HfSnS4 (space group P-3m1), +1.6% biaxial strain in the (0001) plane | optB88-vdW | volume per atom 23.4 Å^3/atom
CuLuS2 (space group P3m1) | PET-OMAD-S (machine-learned potential) | volume per atom 18.7 Å^3/atom [observed: CuLuS2 (Pnma): volume = 20.06 Å³/atom (diffraction)]
vacancy-ordered double perovskite Br6Rb2Sn (space group Fm-3m), (110) in-plane biaxial strain of +3%, no out-of-plane cell relaxation | DFT-PBEsol | E_strained − E_unstrained 4.528 meV/atom | average in-plane normal stress (+ tensile, − compressive) 0.694 GPa
ordered Zr0.5Ti0.5N (space group P4/mmm), uniaxially strained by -1% along [001] | MACE-MPA-0 (machine-learned potential) | volume per atom 11.1 Å^3/atom
CIn2SV (space group P-6m2) | PET-OMat-S (machine-learned potential) | volume per atom 19.3 Å^3/atom
In2AlP3 (space group P3m1) | DFT-PBEsol | calculated bandgap energy 0.97 eV
Mg3ZnO4 (space group Pmm2), +1.5% biaxial strain in the (010) plane | rigid-ion Morse (force field) | E_strained − E_unstrained 3.913 meV/atom | average in-plane normal stress (+ tensile, − compressive) 3.603 GPa
AlIn2N6Y3 (space group P4mm) | BLYP | electron band mass 0.13 m_e
Cs3NbO8 (space group I-42m) | DFT-PBEsol (remark: doubtful) | directional harmonic mean hole mass ⟨1/mh*⟩⁻¹ 4.481 m_e
β-CSi, uniaxially strained by +3% along [110] | DFT-PBE | E_strained − E_unstrained 12.49 meV/atom | uniaxial stress (+ tensile, − compressive) 12.50 GPa
anatase-type SnO2 (space group I41/amd) | DFT-PBEsol | electron band mass 0.21 m_e [observed: SnO2 (P42/mnm): electron mass = 0.3 m_e (density-of-states)]
Co3PtSi2Ti2 (space group Pm) | PET-OMat-S (machine-learned potential) | isotropic shear modulus μ (Hill approximation) 39.82 GPa | Young's modulus (Voigt–Reuss–Hill average) 110.2 GPa | Poisson's ratio from the Hill-averaged bulk and shear moduli 0.384 | isotropic aggregate VP 5.053 km s⁻¹ | transverse elastic wave velocity in the polycrystal 2.192 km s⁻¹ | Debye characteristic temperature from elastic data 312.6 K
CdF2 (space group P4_2/mnm) | DFT-PBE (remark: without LO-TO splitting) | highest optical phonon frequency at Γ 428 1/cm [observed: CdF2 (Fm-3m): highest zone-centre phonon = 315 cm⁻¹ (300 K, Raman scattering)]
HfO8SiZr2 (space group C2/m), uniaxially strained by -3% along [100] | DFT-PBEsol (remark: without LO-TO splitting) | highest optical phonon frequency at Γ 816 1/cm
Cl3PSc2 (space group P4/mmm), uniaxially strained by +3% along [110] | DFT-PBEsol | density of states within about 0.2 eV of the Fermi energy 0.324 states/eV per atom | E_strained − E_unstrained 5.905 meV/atom | uniaxial stress (+ tensile, − compressive) 2.949 GPa
Sc2Te3, two-dimensional crystal | DFT (LDA) | lowest zone-center optical phonon frequency (negative if imaginary) 51.00 1/cm
GaInO4Zn (space group R3m), uniaxially strained by -1.5% along [1-100] | DFT-PBE | a 3.328 Å | unit-cell parameter c 26.26 Å | crystal density 6.143 g/cc | ⟨dNN⟩ 2.006 Å | shortest Zn–neighbor distance in the first coordination shell 2.000 Å | maximum first-shell bond length around zinc 2.020 Å [observed: GaInO4Zn (R-3m): density = 6.1 g/cm³ (single crystal, epitaxial film, X-ray reflectivity)]
Ba2O6SnTi (space group P4/mmm), under biaxial strain of -1% in the (001) plane | DFT-PBEsol | E_strained − E_unstrained 3.013 meV/atom | average in-plane normal stress (+ tensile, − compressive) -3.428 GPa
Mo3S8Ta (space group Pmm2), uniaxially strained by -1.6% along [001] | r2SCAN+D3(BJ) | maximum first-shell bond length around tantalum 2.431 Å | avg. transverse strain εT 0.312 %
HfPtSe3Te, sheet, +0.8% biaxial strain in its plane | DFT-PBEsol (remark: doubtful) | workfunction 4.58 eV
S4Sn3Zn (space group R-3m) | DFT-PBE | crystal density 5.010 g/cc | ⟨dNN⟩ 2.806 Å | a 4.004 Å | unit-cell parameter c 39.36 Å | avg. NN distance at the Zn site (6 neighbors) 2.665 Å
tetragonal O3PbTi (space group P4mm), under biaxial strain of -1% in the (110) plane | DFT-HSE06 | calculated minimum direct band gap 3.631 eV
Al11Mn4 (space group P-1) | DFT (LDA) | largest single-site spin moment (m_max) 0.922 μ_B
Cd3MgS6Zn2 (space group P3m1) | DFT (LDA) (remark: doubtful: it includes the strain energy of another functional's geometry) | E_f -0.85 eV/atom
wurtzite GaP (space group P63mc), +1.5% biaxial strain in the (11-20) plane | DFT-PBEsol | lowest zone-center optical phonon frequency (negative if imaginary) 76.78 1/cm
RuO2 (space group P42/mnm) | DFT (LDA) | density of states within about 0.2 eV of the Fermi energy 0.550 states/eV per atom
AlB2N3 (space group Cm), uniaxially strained by +1% along [001] | DFT-PBE | volume per atom 8.8 Å^3/atom
rock-salt AlSb (space group Fm-3m) | DFT (LDA) | volume per atom 22.8 Å^3/atom [observed: AlSb (F-43m): volume = 28.86 Å³/atom (diffraction)]
ordered MgPb2S2.5Se0.5 (space group P3m1) | HSE06@PBE | calculated bandgap energy 1.88 eV
ordered Hf0.5Ti0.5O2 (space group P-4m2) | DFT-PBE | a 3.499 Å | unit-cell parameter c 5.255 Å | crystal density 7.493 g/cc | ⟨dNN⟩ 1.980 Å [observed: Hf0.5Ti0.5O2 (Pbcn): density = 7.21 g/cm³]
InSbSeTe2, two-dimensional crystal, cell parameters taken from BiSbSeTe2 | DFT-PBE | directional harmonic mean hole mass ⟨1/mh*⟩⁻¹ 0.317 m_e
ordered Hf0.25Zr0.75O2 (space group P-4m2), uniaxially strained by +2.4% along [110] | DFT-PBE (remark: doubtful) | directional harmonic mean hole mass ⟨1/mh*⟩⁻¹ 1.523 m_e